DFT results

Calculations on a sheet of Ge2SSe with r2SCAN yield an ionization energy of 4.5 eV.
With LDA, we obtain for Cu (copper) a density of electronic states g(E) within roughly 0.4 eV on either side of the Fermi level of 0.276 states/eV per atom.
With PET-OMAD-S (machine-learned potential), we obtain for the (11-20) facet of GeSi2C2Sn (P3m1, trigonal) (5.2 Å thin film) a surface energy of 1.1 J/m^2.
Calculations on PbNa6O5 (I4mm, tetragonal) with PET-OMAD-S+D3(BJ) (machine-learned potential) yield an average volume per atom of 13 A^3/atom. In the lab, it shows a volume of 13.72 Å³/atom (diffraction).
Calculations on a neutral Cu antisite on the In site (Cu_In) in AlInCu2O4 (P-3m1, trigonal) (32-atom simulation cell) with HSE06 yield a theoretical largest gap near E_F of 1.156 eV, a theoretical energy of the lowest unoccupied state relative to the highest occupied state of 0.479 eV, a total spin moment m_s of the cell of 2 Bohr magnetons and a largest local magnetic moment (spin contribution) of 0.890 Bohr magnetons.
With PBEsol, we obtain for substitutional Te on the I site (Te_I) (site 4 of 4) in Ag4RbCsI6 (Amm2, orthorhombic) (with 8.33% tellurium) a unit-cell edge length a of 5.844 Å, a unit-cell parameter b of 10.92 Å, a unit cell dimension c of 14.13 Å, an average distance from the dopant site to its 2 nearest neighbors of 2.658 Å and a change in average atomic volume of -0.810 %.
With SevenNet-0 (machine-learned potential), we obtain for the (100) facet of ReGe2 (C2/m, monoclinic) (8.0 Å thin film) a surface energy of 1.2 J/m^2.
With r2SCAN+D3(BJ), we obtain for a freestanding sheet of In6Te2Se3S (Cm, monoclinic) (layer number N = 1) a cleavage energy E_cl of 0.2 J/m^2.